Computed values

DFT-PBEsol predicts that MoVN$_2$ in P4/mmm (10 GPa) has an average band velocity magnitude at E$_F$ of 4.581 10⁵ m/s. DFT-PBEsol predicts that a sheet of GeSb2SeTe3 (+1.2% uniaxial strain in its plane, at right angles to a shortest lattice vector) has an avg. NN distance r$_{NN}$ of 2.897 Å, a height difference Δz between the highest and lowest atoms of 10.79 Å, a shortest Se–neighbor distance in the first coordination shell of 2.641 Å, a first-shell Se bond distance (max.) of 2.671 Å and an in-plane strain perpendicular to the loading direction of -0.316 %. PET-MAD-S 1.6 (machine-learned potential) predicts that Cu2HgSiS4 in I-4 has a formation enthalpy of -0.49 eV per atom. DFT-r2SCAN predicts that Ti8CN7 in Cmmm has a formation enthalpy of -1.88 eV per atom. DFT (LDA) gives SmAuSi in P4/nmm an average DOS within approximately ±0.2 eV of the Fermi level of 2.034 states/eV per atom, a degree of spin polarisation around E$_F$ of 65.10 % and a largest on-site spin moment of 6.004 μ_B. MACE-MPA-0 (machine-learned potential) gives CuZn$_3$O$_4$ in Cm a cell volume per atom of 12.3 A^3/atom. SCAN predicts that NaCl-type SnTe has a polycrystalline longitudinal sound velocity of 3.564 km s⁻¹, a transverse wave speed c$_T$ in a polycrystalline solid of 2.112 km s⁻¹ and a Debye temperature (elastic) of 219.7 K. In experiments on SnTe (Fm-3m), the longitudinal speed of sound is 3005 m/s, the transverse speed of sound is 1.838 km/s and the Debye temperature is 130 K (calorimetric, specific heat). DFT-PBE gives Cd$_6$SSe$_5$ in P3m1 ([0001]–[11$\bar{2}$0] shear strain: +2.25%) an avg. NN distance r$_{NN}$ of 2.652 Å, a shortest Se–neighbor distance in the first coordination shell of 2.672 Å and a first-shell Se bond distance (max.) of 2.693 Å. DFT-PBE predicts that HfSiO$_4$ in F$\bar{4}$3m has a lowest q = 0 optical phonon frequency ν$_{opt}$ (minus sign if imaginary) of 51.92 1/cm, a ⟨ε$_∞$⟩ of 2.233, a direction-averaged n(0) of 1.494 and a signed birefringence (n$_ε$ − n$_ω$) of 0.000. Measurements on HfSiO4 (phase not stated) find an electronic permittivity of 3.8. DFT-PBEsol gives GaBP$_2$ in P$\bar{4}$m2 a cell volume per atom of 15.5 A^3/atom. DFT-PBEsol gives GeSi$_5$ in I$\bar{4}$m2 a lowest q = 0 optical phonon frequency ν$_{opt}$ (minus sign if imaginary) of 107.4 1/cm. DFT-PBEsol gives GaSb-I (remark: without LO-TO splitting) a highest optical phonon frequency at Γ of 220 1/cm. As measured, GaSb (F-43m) has a highest zone-centre phonon of 226 cm⁻¹ (by Raman scattering, on a bulk sample). DFT (LDA) gives a sheet of ZrSnS4 (+0.5% biaxial strain in its plane) an E$_{strain}$ of 0.280 meV atom⁻¹ and an avg. in-plane σ$_{2D}$ (tension > 0) of 0.423 N/m. DFT-PBEsol predicts that YScGaN3 in P3m1 (-1% uniaxial strain along [11-20]) (remark: doubtful) has an electron band mass of 0.34 mₑ. DFT-PBEsol gives LaYGa$_2$O$_6$ in P4/mmm (9 GPa) a cell volume per atom of 10.8 A^3/atom. DFT-r2SCAN gives NbWMo2S8 in Pmm2 (-1% uniaxial strain along [010]) an average DOS within approximately ±0.4 eV of the Fermi level of 0.228 states/eV per atom. PW91 gives wurtzite AlN in P63mc (at 10 GPa) a modulus of rigidity (Hill average) of 122.9 GPa, a Young's modulus E in the Hill approximation of 313.4 GPa, an elastic tensor component C$_{11}$ of 414.0 GPa, an elastic tensor component C$_{12}$ of 166.9 GPa and an elastic tensor component C$_{13}$ of 135.2 GPa. Experiment gives AlN (P63mc) at ambient pressure a shear modulus of 131 GPa, a Young's modulus of 340 GPa (ceramic, 98% AlN), a C12 of 140 GPa and a C13 of 99 GPa. Experiment gives AlN (wurtzite, P63mc) at ambient pressure a C11 of 410 GPa (300 K). WC gives PdNi in R$\bar{3}$m a computed E$_{gap}$ of 0.00 eV. SCAN predicts that In$_3$ScO$_6$ in R32 (remark: doubtful) has a hole effective mass (harmonic mean over directions) of 1.892 mₑ. DFT-PBEsol predicts that CoCuIn$_2$ in P$\bar{6}$m2 (9 GPa) has a magnetic moment per atom of 0.14 Bohr magnetons per atom. SCAN gives A15 Mo$_3$Pt (remark: doubtful: it includes the strain energy of another functional's geometry) a formation enthalpy of -0.19 eV per atom. DFT-PBE gives La$_2$Ni$_4$Zn$_3$Ge$_3$ in P6/mmm (+2.4% biaxial strain parallel to (0001), zero out-of-plane strain) a computed E$_{gap}$ of 0.00 eV. DFT-PBEsol predicts that rock-salt InN (3 GPa) (remark: without LO-TO splitting) has a highest optical phonon frequency at Γ of 295 1/cm. Measurements on InN (F-43m) find a highest zone-centre phonon of 457 cm⁻¹ (film, Raman scattering). DFT-PBEsol predicts that Hf4TaC5 in I4/mmm has a cell volume per atom of 12.0 A^3/atom.